DFT results

MnCrRhCo in P4/nmm, no. 129, 1 + 1 superlattice; PET-OMat-S (machine-learned potential); formation energy from the elements: 0.03 eV per atom
ordered PbHf0.5Zr0.5O3 in P4mm, no. 99, 1 + 1 superlattice; GGA-PBEsol; conduction-band effective mass: 0.32 mₑ
CsCl-type cesium bromide in Pm-3m, no. 221; GGA-PBEsol; conduction-band effective mass: 0.29 mₑ
PdIrCo4Pt2 in P2/m, no. 10, 1 + 1 superlattice; LDA; density of states within about 0.4 eV of the Fermi energy: 1.276 states/eV per atom; spin polarisation of the electronic states near the Fermi level: -40.53 %; maximum local spin moment: 1.857 Bohr magnetons
InSbSe2Te, sheet, two layers, parallel, Te over a deeper Se; HSE (remark: doubtful: the step to a band edge, which was taken from another method's bands, may not hold here); computed band gap Eg: 0.32 eV
InPN2, freestanding sheet, two layers, parallel, N over N; PBE+D3(BJ) (remark: doubtful); WF: 4.16 eV
LaLuO3 in P3m1; GGA-PBE (remark: doubtful); hole effective mass (harmonic mean over directions): 1.138 mₑ
zinc-blende AlAs in F-43m; LDA; formation energy from the elements: -0.50 eV per atom; vs lab value: formation enthalpy = -27.8 kcal/mol (298 K)
Ba2Cd2BiAsF2 in P2_1/m, no. 11, 2 + 2 superlattice; PET-MAD-S 1.6 (machine-learned potential); GH: 21.18 GPa; VRH-averaged elastic modulus E: 54.17 GPa; Voigt-Reuss-Hill Poisson ratio ν_VRH: 0.279; polycrystalline longitudinal sound velocity: 3.191 km/s; vt (polycrystal): 1.767 km/s; elastic Debye temperature θD: 200.1 K
molybdenum ditelluride, freestanding sheet, two layers, turned 180°, Te over Te; MS2; ionisation energy: 5.01 eV
SnSeTe, freestanding sheet, two layers, parallel, Te over Se; revPBE+D3(BJ); density of states within about 0.2 eV of the Fermi energy: 0.390 states/eV per atom; interlayer binding energy of the bilayer: 0.351 J/m²
ordered Mo0.5W0.5N in P-6m2, no. 187, 4 + 4 superlattice; GGA-PBE; formation energy from the elements: -0.28 eV per atom
Al2AsP in P4/mmm, 1 + 1 superlattice; SCAN (remark: doubtful: it includes the strain energy of another functional's geometry); formation energy from the elements: -0.30 eV per atom
zinc-blende GaAs in F-43m; GGA-PBE; mean atomic volume: 24.0 Å3/atom; vs lab value: volume = 22.59 Å³/atom (diffraction)
vanadium disulfide, freestanding sheet; PBE+D3(BJ); ionisation energy: 5.94 eV
zirconium tetrachloride in P2/c, no. 13; PBE+D3(BJ); formation energy from the elements: -1.95 eV per atom; vs lab value: formation enthalpy = -230 kcal/mol, or -1.99 eV/atom (298 K)
PbI2, sheet; LDA; computed band gap Eg: 2.38 eV
ordered ZnS0.5Te0.5 in P3m1, no. 156; PBE+D3(BJ) (remark: doubtful: the gap is so narrow that the bands may be inverted); conduction-band effective mass: 0.13 mₑ
ordered Hf0.5Zr0.5O2 in P-4m2, no. 115; GLLB-SC; conduction-band effective mass: 1.10 mₑ
V3Mn3SnPb in P-6m2, no. 187, 1 + 1 superlattice; GGA-PBE; magnetic moment: 0.33 μ_B/atom
RuCoZnGe in F-43m, no. 216; GGA-PBEsol; density of states within about 0.4 eV of the Fermi energy: 0.487 states/eV per atom
TaNbCN in P3m1, no. 156, 4 + 4 superlattice; GGA-PBE; density of states within about 0.4 eV of the Fermi energy: 0.479 states/eV per atom
lanthanum nickel carbide in Amm2, no. 38; r2SCAN+rVV10; density of states within about 0.4 eV of the Fermi energy: 0.414 states/eV per atom
SbNbC2, freestanding sheet, two layers, turned 180°, Sb over C; LDA; interlayer binding energy of the bilayer: 0.108 J/m²